Crystal; Symmetry; System; Method; Remark; Result; experimental value
rock salt CaS; Fm-3m, cubic; -; MS2; -; volume 23.1 Å³ per atom; volume 23.03 Å³/atom (diffraction)
PtNi3 intermetallic; Cmmm, orthorhombic; [010], [100] shear strain component = +4.5%; SCAN; -; magnetic moment 0.71 μB per atom; unstrained Ni0.75Pt0.25 (alloy): saturation moment per atom 0.44 μB
La2AlFeO6 (lanthanum aluminum iron oxide); P4/mmm, tetragonal; -; PET-OMat-S (machine-learned potential); -; bulk modulus 128 GPa; -
Ba2F2FeGaO4; I4/mmm, tetragonal; in the unit cell of Ba2ScGaO4F2; DFT (PBE); -; calculated band gap 0.00 eV; -
Y6ScInN8 (yttrium scandium indium nitride); C2/m, monoclinic; +1.5% axial strain in the [001] direction; PET-OMat-S (machine-learned potential); -; volume 14.2 Å³ per atom; -
GdS; Fm-3m; +1.5% biaxial strain in the (11-20) plane; DFT (PBEsol); -; volume 21.4 Å³ per atom; -
Sc3GaAs4; P3m1; -; r2SCAN meta-GGA; -; lowest optical phonon at the zone centre (negative if imaginary) 44.96 cm⁻¹; -
IrNiSi4; R-3m; -; r²SCAN+rVV10; -; density of states within about 0.2 eV of the Fermi level 0.181 states/eV per atom; -
Pb3Hf2SnO9 (lead hafnium tin oxide); Cm, monoclinic; -; DFT (PBEsol); -; volume 14.0 Å³ per atom; -
CGeSn2; R3m, rhombohedral; -; r2SCAN meta-GGA; doubtful; mean Fermi velocity 4.432 10⁵ m/s; -
C2HfSiTa2; P3m1, trigonal; -; LDA+SOC; -; calculated band gap 0.00 eV; -
Mg2Cd3HgTe6; Cm; +3% biaxial strain in the (100) plane; DFT (PBE); -; "longest distance from Te to its first shell of neighbours 2.908 Å; strain normal to the (100) plane -4.044 %"; -
CN3Ti4; Cmmm, orthorhombic; +0.5% isotropic strain within the (100) plane; DFT (PBE); -; "longest distance from C to its first shell of neighbours 2.128 Å; strain normal to the (100) plane -0.266 %"; -
Mo3VS8 (molybdenum vanadium sulfide); Imm2, orthorhombic; +1.5% axial strain in the [001] direction; PBE+D3(BJ); -; volume 17.1 Å³ per atom; -
CGaGeTa; R3m, rhombohedral; -; revPBE; -; "density of states within about 0.2 eV of the Fermi level 0.384 states/eV per atom; mean Fermi velocity 6.840 10⁵ m/s"; -
CsLiO4S; P63, hexagonal; -; DFT (PBE); -; "density 3.297 g/cm³; mean distance to the nearest neighbour 1.802 Å; lattice constant a 5.508 Å; lattice constant c 9.045 Å; mean distance from the Cs site to its 9 nearest neighbours 3.241 Å"; -